When Li3VTe3S in R3m is calculated with DFT (PBE), the elastic tensor component C13 is 7.43 GPa, the elastic tensor component C33 is 12.96 GPa and the elastic tensor component C44 is 6.81 GPa.
We ran DFT (PBE) on trigonal MgCdZnS₃ in P3m1 and found that its elastic tensor component C13 is 37.72 GPa, its elastic tensor component C33 is 103.3 GPa, its elastic tensor component C44 is 18.08 GPa, its Hill-averaged Poisson ratio is 0.336, its longitudinal sound velocity v_l (polycrystalline) is 4.918 km s⁻¹ and its transverse wave speed c_T in a polycrystalline solid is 2.442 km s⁻¹.
We ran DFT (PBEsol) on tetragonal LiAgCl₂ in P4/mmm and found that its elastic tensor component C13 is 34.90 GPa, its elastic tensor component C33 is 69.87 GPa, its elastic tensor component C44 is 10.98 GPa, its Hill-averaged Poisson ratio is 0.371, its longitudinal sound velocity v_l (polycrystalline) is 3.981 km s⁻¹ and its transverse wave speed c_T in a polycrystalline solid is 1.802 km s⁻¹.
We ran r2SCAN+rVV10 on trigonal CaH₂O₂ in P-3m1 and found that its elastic tensor component C13 is 17.83 GPa, its elastic tensor component C33 is 60.07 GPa, its elastic tensor component C44 is 15.39 GPa and its Hill-averaged Poisson ratio is 0.262. When it is measured, the C13 is 8.9 GPa (single crystal, Brillouin scattering), the C33 is 33.6 GPa (portlandite, single crystal, Brillouin spectroscopy), the C44 is 12 GPa (portlandite, single crystal, Brillouin spectroscopy) and the Poisson's ratio is 0.225 (portlandite, polycrystal average from single-crystal elastic constants, Brillouin spectroscopy).
When rhombohedral Sn₃PtS₇Se in R3m is calculated with DFT (PBEsol), the elastic tensor component C13 is 21.59 GPa, the elastic tensor component C33 is 103.8 GPa, the elastic tensor component C44 is 27.24 GPa, the Hill-averaged Poisson ratio is 0.230, the longitudinal sound velocity v_l (polycrystalline) is 3.912 km s⁻¹ and the transverse wave speed c_T in a polycrystalline solid is 2.316 km s⁻¹.
When hexagonal RhCo in P-6m2 is calculated with DFT (PBE), the elastic tensor component C13 is 121.0 GPa, the elastic tensor component C33 is 404.6 GPa, the elastic tensor component C44 is 92.26 GPa, the largest local magnetic moment (spin contribution) is 1.916 μ_B, the polarization-averaged intraband plasma energy is 6.285 eV and the intraband plasma frequency ω_p (E ∥ ab) is 6.616 eV.
We ran DFT (PBEsol) on tetragonal ZrTiCo₂As₂ in P-4m2 and found that its elastic tensor component C13 is 108.5 GPa, its elastic tensor component C33 is 301.7 GPa, its elastic tensor component C44 is 88.81 GPa, its Hill-averaged Poisson ratio is 0.273, its longitudinal sound velocity v_l (polycrystalline) is 6.312 km s⁻¹ and its transverse wave speed c_T in a polycrystalline solid is 3.529 km s⁻¹.
When trigonal Sc₂GaN₃ in P-3m1 (using the Sc₂AlN₃ cell parameters) is calculated with DFT (PBE), the elastic tensor component C13 is 115.4 GPa, the elastic tensor component C33 is 456.1 GPa, the elastic tensor component C44 is 102.5 GPa, the Hill-averaged Poisson ratio is 0.272, the longitudinal sound velocity v_l (polycrystalline) is 8.721 km s⁻¹ and the transverse wave speed c_T in a polycrystalline solid is 4.884 km s⁻¹.